Computed values

According to DFT (r2SCAN), a Cu4Zr3Si2(10-10) slab (P-62m, no. 189) has a surface energy of 2.16 J/m². At the r2SCAN+rVV10 level, ordered In0.25Al0.75Sb (P-43m, no. 215) shows a bulk modulus of 54 GPa. According to r2SCAN, at 300 K with vibrations, Tm2Mn2O7 (Fd-3m) has a volume at 300 K with vibrations by r2SCAN of 10.81 Å³ per atom. According to strained cells' stresses (r2SCAN+rVV10), CdMg2S3 (Cmc21, no. 36) (temperature: 600, bands: hse06, carriers: electrons, doping: 19) has a longitudinal modulus, as AMSET was given it of 86 GPa. At the DFT (r2SCAN) level, a SnPdRh(101) slab (Pnma, no. 62) shows a work function of 4.63 eV. According to DFT (r2SCAN), C11b Pd2Hf has a width of the hyperbolic range of photon energy of 0.00 eV, a chroma C* of 2, a lightness L* of 67, a redness a* of 2, a yellowness b* of 0.0 and a least plasma energy over polarisations of 4.03 eV. At the r2SCAN+U level, Ti2In3FeO10 (P21, no. 4) shows a shear modulus of 92 GPa and a Young's modulus of 238 GPa. At the a fit to the RPA's screening (on r2SCAN's bands) level, AlGeSe (R-3m, no. 166) shows an inverse range of the screening of 1.17 Å⁻¹. At the r2SCAN+U level, brunogeierite (iron orthogermanate) shows a volume of 10.7 Å³ per atom. Measurements on it find a volume of 10.63 Å³/atom (diffraction). At the r2SCAN+rVV10 level, ThK5F9 (Cmc21, no. 36) shows a formation energy of -3.54 eV per atom. At the r2SCAN+rVV10 level, Zn2MgSe3 (Cmc21, no. 36) shows a volume of 23.6 Å³ per atom. At the DFT (r2SCAN) level, the (101) surface of Mo7Tc (P4/mmm) shows a surface energy of 3.10 J/m². At the r2SCAN+U level, FeCuNa2O4 (P2/m, no. 10) shows a largest atomic moment of 3.71 μB, a magnetisation of 0.00 T, a size of the spin polarisation at Fermi level of 0.00 % and a lead of parallel spins over the best other order of -9 meV per magnetic atom. According to DFT (r2SCAN), a CuIr2Sm2(011) slab (Immm, no. 71) has a surface energy of 1.42 J/m². At the G0W0@r2SCAN level, cubic perovskite SrNbO3 (Pm-3m) shows a narrowing of the bands at the Fermi level by G0W0 from r2SCAN of 9 %, an occupied bandwidth by G0W0 from r2SCAN of 1.06 eV and a quasiparticle weight Z at the Fermi level by G0W0 from r2SCAN of 0.634. At the strained cells' stresses (r2SCAN+rVV10) level, In2GeS (I-42d, no. 122) (temperature: 600, carriers: holes, doping: 19) shows a longitudinal modulus, as AMSET was given it of 85 GPa. At the DFT (r2SCAN) level, PrRbO2 (R-3m, no. 166) (remark: 4f moments left out) shows a net magnetic moment of 0.00 μB per atom. At the DFT (r2SCAN) level, Y16Mg3Ni4Al (R3m) (remark: the magnetic order is undecided) shows a net magnetic moment of 0.04 μB per atom. At the DFT (r2SCAN) level, Zr2Nb2C3 (C2/m) shows a resistivity at 300 K of a square wire 8 nm wide in r2SCAN, with any correction for spin-orbit coupling of 28.3 μΩ cm, a Drude lifetime of the electrons at 300 K in r2SCAN, with any correction for spin-orbit coupling of 16.5 fs, a phonon-limited resistivity at 77 K by Ziman's formula in r2SCAN, with any correction for spin-orbit coupling of 1.67 μΩ cm, a plasma energy in r2SCAN, with any correction for spin-orbit coupling of 3.81 eV, a rise of the phonon-limited resistivity with temperature at 300 K of 0.458 % per K and a ratio of the highest to the lowest resistivity by direction in r2SCAN, with any correction for spin-orbit coupling of 2.31. At the DFT (r2SCAN) level, LuNiSn4 (Cmmm) shows a density of 8.67 g/cm³, an energy above competing phases of 68 meV/atom, a cohesive energy of 3.94 eV/atom and a states at Fermi level of 0.37 per eV per atom. At the hybrid DFT (HSE06) level, TlAs3O8 (P-3, no. 147) shows a calculated least direct gap of 4.94 eV, a calculated band gap with spin-orbit coupling of 3.92 eV, a density of 5.08 g/cm³ and an energy above competing phases of -2 meV/atom. According to strained cells' levels (r2SCAN, without spin-orbit coupling), Li2MgGeO4 (Pc) has a holes' deformation potential of 2.4 eV. According to Boltzmann equation in r2SCAN, Mg2CaAs2 (P-3m1, no. 164) has a share of the lattice thermal conductivity that is tunnelling between modes at 300 K by the Boltzmann equation in r2SCAN of 1.34 %, a ratio of the best direction's lattice thermal conductivity to the worst's at 300 K by the Boltzmann equation in r2SCAN of 1.23, a lattice thermal conductivity in its worst direction at 300 K by the Boltzmann equation in r2SCAN of 5.97 W/(m K), a mean width of the phonons, as a share of their frequency, at 300 K by the Boltzmann equation in r2SCAN of 1.03 %, a mean lattice thermal conductivity at 300 K by the Boltzmann equation in r2SCAN of 6.87 W/(m K) and a mean lattice thermal conductivity in r2SCAN at 300 K in grains of 20 nm of 2.96 W/(m K). According to DFT (r2SCAN), a B2 CoTi(110) slab (Pm-3m, no. 221) has a work function of 4.18 eV.